Simulation summary

Calculations on tetragonal Zn2Al2SnAs4Se (I-4m2, No. 119) with r2SCAN yield a volume of 24.0 Å³/atom.
Calculations on CaTi4N5 (R-3m) with r2SCAN yield a ratio of the second-greatest to the greatest of the three principal plasma energies of 1, a share of sunlight that a flat surface absorbs of 42 %, a transmittance of daylight through a film 200 nm thick of 2 %, a plasmonic quality −ε1/ε2 at 555 nm of 0.00, a reflectance at 555 nm of 16 % and a contrast of the reflectance between polarisations at 555 nm of 8 points.
Calculations on cubic Hf3ON3 (I-43m, No. 217) with r2SCAN yield a volume of 13.2 Å³/atom.
Calculations on orthorhombic CdZnTeI2 (Imm2, No. 44) with r2SCAN yield a net magnetic moment of 0.00 μB/atom.
Experimentally, ZnO (wurtzite, P63mc) has a bulk modulus of 139.4 GPa. With r2SCAN, we obtain for B3 ZnO a bulk modulus of 150 GPa.
Calculations on orthorhombic perovskite LaGaO3 with PBEsol yield a hole self-trapping energy by the polaron equations of 0.27 eV, a depth of the self-trapped hole's level by the polaron equations of 0.94 eV, a root-mean-square radius of the self-trapped hole of 3.2 Å, a largest move of an atom round the self-trapped hole of 0.14 Å, an electron self-trapping energy by the polaron equations of 0.00 eV and a depth of the self-trapped electron's level by the polaron equations of 0.00 eV.
Calculations on CuGeAsSe (R3m) with r2SCAN yield a formation energy of -0.19 eV/atom.
Calculations on orthorhombic Ba2ZrTe2Se2 (Pbam, No. 55) with r2SCAN+rVV10 yield a volume of 34.2 Å³/atom.
With r2SCAN, we obtain for orthorhombic CaLuHf2N4 (Imma, No. 74) a lowest plasma frequency of any direction of 4.76 eV, a highest plasma frequency of any direction of 5.11 eV, a plasma frequency along a of 5.11 eV, a plasma frequency along b of 5.07 eV, a plasma frequency along c of 4.76 eV and a root-mean-square Fermi velocity of 9.17 10⁵ m/s.
With HSE06, we obtain for orthorhombic Na2S7 (Pbcn, No. 60) a volume of 27.6 Å³/atom.
Calculations on hexagonal LiLuIr2Sn2 (P63/mmc, No. 194) with PBEsol yield a bulk modulus of 132 GPa.
Calculations on Ba3BiFeTi3O12 (R3m) with r2SCAN+U yield a volume of 13.0 Å³/atom.
With r2SCAN+rVV10, we obtain for orthorhombic HfGeSi (Fdd2, No. 43) a bulk modulus of 136 GPa.
Calculations on hexagonal ErCuO2 (P63/mmc, No. 194) with r2SCAN+U (remark: 4f moments left out) yield a net magnetic moment of 0.00 μB/atom.
In experiments on CoPd3 (alloy, Fm-3m), the saturation moment per atom is 0.85 μB (magnetic induction). Calculations on L12 CoPd3 with r2SCAN yield a magnetisation of 0.64 T, a size of the spin polarisation at Fermi level of 70 % and a lead of parallel spins over the best other order of 88 meV per magnetic atom.
With HSEsol, we obtain for BaYHfN3 (C2/c) a volume of 16.6 Å³/atom.